Benchmark for Tm15S22 (C2/m)

Volume: calculated: r2SCAN 22.19 Å³/atom | lab: 22.04 Å³/atom (diffraction)